Q: What does GLLB-SC give for ZnCdS2 in P-4m2, No. 115?
A: The calculated bandgap energy is 2.9 eV.

Q: What does LDA give for beta-silicon nitride(0001) (film 7.3 angstroms in thickness)?
A: The calculated bandgap energy is 1.8 eV.
As measured, bulk Si3N4 (amorphous) has a band gap of 5.0 eV (298 K).

Q: What does LDA give for InGaP2(11-20) in R-3m, No. 166 (film 3.7 angstroms in thickness)?
A: The calculated bandgap energy is 0.0 eV.
As measured, InGaP2 (phase not stated) has a band gap of 1.83 eV (p-type).

Q: What does PBE give for a (0001) film of TaMo4 (about 14 Å thick ({111} on the underlying cubic axes), with Nb for the outermost Mo)?
A: The calculated bandgap energy is 0.0 eV.

Q: What does HSE06@PBE give for In2Al2PAs3(0 1 0) in Cm, No. 8 (film 10.2 angstroms in thickness)?
A: The calculated bandgap energy is 1.5 eV.

Task: estimate the rev-vdW-DF2 result for a sheet of MnNiP2S6 in C2, No. 5 (1-layer slab) (remark: doubtful: the gap is so narrow that the bands may be crossed or inverted).
Answer: calculated bandgap energy 0.0 eV

Task: estimate the rev-vdW-DF2 result for a sheet of Ge2SeS in Pmc21, No. 26 (1-layer slab).
Answer: calculated bandgap energy 1.3 eV
Experimentally, bulk Ge2SeS (alloy, Pnma) has a band gap of 1.28 eV (optical absorption).

Task: estimate the HSE06@PBE result for the (010) surface of MgZnO2 in Pmc21 (5.6 Å film).
Answer: calculated bandgap energy 3.8 eV
In experiments on Mg0.5Zn0.5O (alloy), the band gap is 4.5 eV (film, metastable solid solution).

Task: estimate the GW (G₀W₀@PBE) result for TiO2 (titanium dioxide) in P63/mmc, No. 194.
Answer: calculated bandgap energy 5.6 eV
As measured, TiO2 (phase not stated) has a band gap of 3.01 eV.

Q: What does HSE06@PBE give for In2SeS in R3m, No. 160?
A: The calculated bandgap energy is 1.0 eV.

Q: What does HSE06 give for the (1 1 0) surface plane of GaAs (gallium arsenide) (film 6.0 angstroms in thickness)?
A: The calculated bandgap energy is 0.8 eV.
Experimentally, bulk GaAs (zincblende, F-43m) has a band gap of 1.42 eV (300 K, spectroscopic ellipsometry).

Q: What does r2SCAN give for the (11-20) surface of Mg3SSe2 in P3m1 (6.2 Å film)?
A: The calculated bandgap energy is 3.3 eV.

Task: estimate the optB88-vdW result for orthorhombic platinum silicide(1 0 0) (film 8.4 angstroms in thickness).
Answer: calculated bandgap energy 0.0 eV
Experimentally, bulk PtSi (B31, Pnma) has a band gap of 0 eV (a metal, no gap).

Task: estimate the PBEsol result for the (0 0 1) surface plane of PdTe2 (palladium ditelluride) in Pa-3, No. 205 (film 16.9 angstroms in thickness).
Answer: calculated bandgap energy 0.0 eV
Experiment gives bulk PdTe2 (P-3m1) a band gap of 0 eV (a metal, no gap).

Q: What does PBE+rVV10L give for a sheet of AlCl3 (aluminium chloride) in C2/m, No. 12 (3-layer)?
A: The calculated bandgap energy is 5.3 eV.

Task: estimate the LDA result for a sheet of Ga3TeSe2.
Answer: calculated bandgap energy 1.5 eV

Task: estimate the HSEsol result for the (10-10) surface plane of InN (indium nitride) (film 9.3 angstroms in thickness).
Answer: calculated bandgap energy 1.0 eV
In experiments on bulk InN (wurtzite, P63mc), the band gap is 0.7 eV (298 K, approximate).

Task: estimate the PBEsol result for Zn6Te4SSe in P-4m2, No. 115.
Answer: calculated bandgap energy 1.0 eV

Q: What does PBE give for CuPt-ordered GaAlAs2 in R3m, No. 160?
A: The calculated bandgap energy is 0.8 eV.

Task: estimate the PBE result for GeF2 (germanium difluoride) in P41212, No. 92.
Answer: calculated bandgap energy 4.0 eV

Q: What does PBE give for FePCl(1 0 0) in Pmn21, No. 31 (film 5.0 angstroms in thickness) (remark: doubtful)?
A: The calculated bandgap energy is 0.0 eV.

Q: What does r²SCAN+D3(BJ) give for ilmenite-type lithium niobate in R-3, No. 148?
A: The calculated bandgap energy is 4.4 eV.
Experiment gives LiNbO3 (trigonal, R3c) a band gap of 4.2 eV (single crystal).

Q: What does PBE give for B5N2P3(0 1 0) in Imm2, No. 44 (film 14.8 angstroms in thickness)?
A: The calculated bandgap energy is 0.0 eV.

Task: estimate the LAK result for Al3GaPBi2Sb in Cm, No. 8.
Answer: calculated bandgap energy 0.9 eV